Calculated properties

With PBE, we obtain for the Al<sub>Ga</sub> defect (4-fold site) in InGaO<sub>3</sub> (P1) (1 in every 6 substituted) a lattice constant a of 3.212 Å, a b of 6.454 Å, a unit-cell edge length c of 6.431 Å, a doped-site bond distance d<sub>avg</sub>, averaged over the 4 nearest neighbours of 1.834 Å and a relative change in volume per atom of -0.976 %.
With PBEsol, we obtain for the I<sub>Se</sub> defect (site 1 of 2) in beta-NaFeO2-type lithium gallium selenide (1 in every 16 substituted) a lattice constant a of 7.059 Å, a b of 8.277 Å, a unit-cell edge length c of 6.606 Å, a doped-site bond distance d<sub>avg</sub>, averaged over the 4 nearest neighbours of 2.804 Å and a relative change in volume per atom of 2.957 %.
Calculations on FeCoB<sub>2</sub> (P2<sub>1</sub>/m) with PBE yield a lattice constant a of 3.956 Å, a b of 3.010 Å, a unit-cell edge length c of 5.272 Å, a ρ of 7.215 g/cm^3, an average nearest-neighbour interatomic distance of 1.958 Å and a β (conventional cell) of 90.69 deg.
Calculations on the P<sub>Se</sub> defect in NbSSe (P-3m1) (1 in every 8 substituted) with PBE+D3(BJ) yield a lattice constant a of 3.363 Å, a unit-cell edge length c of 12.08 Å, a doped-site bond distance d<sub>avg</sub>, averaged over the 3 nearest neighbours of 2.471 Å and a relative change in volume per atom of -0.862 %.
Calculations on the Cd<sub>Au</sub> defect in Rb<sub>3</sub>AuO<sub>2</sub> (R-3c) (1 in every 4 substituted) with PBE yield a lattice constant a of 8.476 Å, a unit-cell edge length c of 15.78 Å, a doped-site bond distance d<sub>avg</sub>, averaged over the 2 nearest neighbours of 2.104 Å and a relative change in volume per atom of 3.671 %.
With PBE+D3(BJ), we obtain for SnGeS2Se2 (P2/m) a lattice constant a of 5.827 Å, a b of 3.633 Å, a unit-cell edge length c of 6.292 Å, a ρ of 5.153 g/cm^3, an average nearest-neighbour interatomic distance of 2.525 Å and a β (conventional cell) of 90.79 deg.
With PBE, we obtain for CsSb<sub>2</sub>S<sub>4</sub> (P-1) a lattice constant a of 6.726 Å, a b of 7.068 Å and a unit-cell edge length c of 9.807 Å. Experimentally, it has a = 6.367 Å (experimental cell quoted from ICSD, on the paper's own axes).
With PBE, we obtain for Cs<sub>2</sub>Ni<sub>3</sub>Se<sub>4</sub> (Fmmm) a lattice constant a of 6.255 Å, a b of 10.67 Å, a unit-cell edge length c of 15.35 Å, a ρ of 4.913 g/cm^3, an average nearest-neighbour interatomic distance of 2.633 Å and a separation of the closest pair of atoms of 2.340 Å.
With PBEsol, we obtain for BaGe<sub>5</sub> (Imma) a lattice constant a of 4.859 Å, a b of 8.266 Å, a unit-cell edge length c of 13.58 Å, a ρ of 6.094 g/cm^3, an average nearest-neighbour interatomic distance of 2.716 Å and a separation of the closest pair of atoms of 2.570 Å. In experiments on it, a = 4.873, b = 8.342, c = 13.72 Å (293 K, diffraction, on the paper's own axes).
With PBE+D3(BJ), we obtain for Ga<sub>2</sub>SeS (R3m) a lattice constant a of 3.695 Å, a unit-cell edge length c of 23.46 Å, a ρ of 4.499 g/cm^3, an average nearest-neighbour interatomic distance of 2.419 Å and a mean interlayer distance of 7.821 Å.
Calculations on MoSiC<sub>2</sub> (P3m1) with LDA yield a lattice constant a of 3.080 Å and a unit-cell edge length c of 10.93 Å.
Calculations on HfZrO4 (Pc) with r²SCAN yield a lattice constant a of 5.125 Å, a b of 5.194 Å and a unit-cell edge length c of 5.299 Å.
Calculations on spinel magnesium gallate (Fd-3m) with PBE yield a lattice constant a of 8.457 Å, a ρ of 5.002 g/cm^3, an average nearest-neighbour interatomic distance of 2.001 Å and an average distance from Ga to its 6 nearest neighbors of 2.026 Å. Experiment gives it a = 8.28 Å (partly inverse spinel, inversion parameter 0.33) and a density of 5.298 g/cm³ (spinel, X-ray density).
Calculations on the Ta<sub>Nb</sub> defect in AlB2-type niobium diboride (P6/mmm) (+1.2% biaxial strain in the (0001) plane, 1/8 doping) with PBEsol yield a lattice constant a of 3.133 Å, a unit-cell edge length c of 3.256 Å, a doped-site bond distance d<sub>avg</sub>, averaged over the 12 nearest neighbours of 2.430 Å and a relative change in volume per atom of -0.032 %.
With PBE+D3(BJ), we obtain for the Al<sub>Zn</sub> defect in a sheet of zinc indium sulfide (ZnIn<sub>2</sub>S<sub>4</sub>) (in-plane biaxial strain ε = +1.2%, substitution fraction 1/4) a lattice constant a of 3.962 Å, a thickness t measured between outermost atomic centres of 9.356 Å, a doped-site bond distance d<sub>avg</sub>, averaged over the 3 nearest neighbours of 2.289 Å and a relative change in area per atom of 0.000 %.
Calculations on Cd substituting for Sn in AgCu2Sn (P-6m2) (1 in 8) with r²SCAN yield a lattice constant a of 4.115 Å, a unit-cell edge length c of 4.844 Å, a doped-site bond distance d<sub>avg</sub>, averaged over the 6 nearest neighbours of 2.716 Å and a relative change in volume per atom of 0.022 %.
Calculations on LiCrS<sub>2</sub> (C2/m) with PBEsol yield a lattice constant a of 5.819 Å, a b of 3.444 Å and a unit-cell edge length c of 5.954 Å.
Calculations on Mo2Ta2CN3 (P3m1) with PBE yield a lattice constant a of 2.925 Å and a unit-cell edge length c of 11.50 Å.
Calculations on the S<sub>P</sub> defect (next to 3 Mo, 1 Ta and 2 W) in TaWMo<sub>2</sub>P<sub>4</sub> (Amm2) (dopant: S, 12.5%) with r²SCAN yield a lattice constant a of 3.253 Å, a b of 6.428 Å, a unit-cell edge length c of 11.30 Å, a doped-site bond distance d<sub>avg</sub>, averaged over the 6 nearest neighbours of 2.472 Å and a relative change in volume per atom of -0.038 %.
With PBE, we obtain for the Te<sub>P</sub> defect in Al<sub>2</sub>AsP (P-4m2) (1 in every 8 substituted) a lattice constant a of 4.002 Å, a unit-cell edge length c of 5.649 Å, a doped-site bond distance d<sub>avg</sub>, averaged over the 4 nearest neighbours of 2.714 Å and a relative change in volume per atom of 1.847 %.
With r²SCAN+D3(BJ), we obtain for Br substituting for Cl in BeCl2 (C2/c) (1 in 20) a lattice constant a of 7.355 Å, a doped-site bond distance d<sub>avg</sub>, averaged over the 2 nearest neighbours of 2.185 Å and a relative change in volume per atom of 1.384 %.
Calculations on the I<sub>Te</sub> defect in manganese telluride (MnTe) (Cmcm) (1 in every 16 substituted) with PBEsol yield a lattice constant a of 3.944 Å, a b of 7.357 Å, a unit-cell edge length c of 5.959 Å, a doped-site bond distance d<sub>avg</sub>, averaged over the 6 nearest neighbours of 2.926 Å and a relative change in volume per atom of 1.925 %.
Calculations on the Cl<sub>O</sub> defect (site 2 of 3) in theta-alumina (C2/m) (1 in every 18 substituted) with PBEsol yield a lattice constant a of 12.06 Å, a b of 2.955 Å, a unit-cell edge length c of 5.756 Å, a doped-site bond distance d<sub>avg</sub>, averaged over the 3 nearest neighbours of 2.245 Å and a relative change in volume per atom of 5.318 %.
With rev-vdW-DF2, we obtain for PtNiS<sub>2</sub> (R3m) a lattice constant a of 3.501 Å and a unit-cell edge length c of 18.41 Å.
With PBE, we obtain for β-Ga2Se3 (Cc) a lattice constant a of 6.812 Å, a b of 11.99 Å and a unit-cell edge length c of 6.775 Å. When it is measured, a = 6.661, b = 11.652, c = 6.649 Å (X-ray powder diffraction, on the paper's own axes).
With PBE, we obtain for NiCuAl<sub>2</sub> (P4/mmm) a lattice constant a of 2.934 Å and a unit-cell edge length c of 5.892 Å.
With r²SCAN, we obtain for the Be<sub>B</sub> defect in calcite-type gallium borate (R-3c) (1 in every 8 substituted) a lattice constant a of 4.596 Å, a unit-cell edge length c of 14.15 Å, a doped-site bond distance d<sub>avg</sub>, averaged over the 3 nearest neighbours of 1.517 Å and a relative change in volume per atom of 0.753 %.
Calculations on 4H(b)-tantalum diselenide with PBE+D3(BJ) yield a lattice constant a of 3.426 Å, a unit-cell edge length c of 24.57 Å, a ρ of 9.012 g/cm^3, an average nearest-neighbour interatomic distance of 2.594 Å and a mean interlayer distance of 6.142 Å. In the lab, TaSe2 (P63/mmc) shows a = 3.46, c = 25.188 Å (4Hb). In the lab, TaSe2 (2H, P63/mmc) shows a density of 8.66 g/cm³.
With PBEsol, we obtain for yttrium orthoaluminate (YAlO<sub>3</sub>) (Imma) a lattice constant a of 5.197 Å, a b of 7.416 Å and a unit-cell edge length c of 5.241 Å.
Calculations on WAl5 (P6322) with PBE yield a lattice constant a of 4.912 Å and a unit-cell edge length c of 8.881 Å.
With PBE, we obtain for the Sn<sub>Al</sub> defect (site 2 of 3) in GaAl<sub>3</sub>O<sub>6</sub> (R3) (dopant: Sn, 16.7%) a lattice constant a of 4.991 Å, a unit-cell edge length c of 13.60 Å, a doped-site bond distance d<sub>avg</sub>, averaged over the 6 nearest neighbours of 2.232 Å and a relative change in volume per atom of 7.767 %.
With r²SCAN, we obtain for NiCu<sub>5</sub> (C2/m) a lattice constant a of 4.355 Å, a b of 7.554 Å, a unit-cell edge length c of 4.350 Å, a ρ of 9.252 g/cm^3, an average nearest-neighbour interatomic distance of 2.506 Å and a β (conventional cell) of 109.2 deg.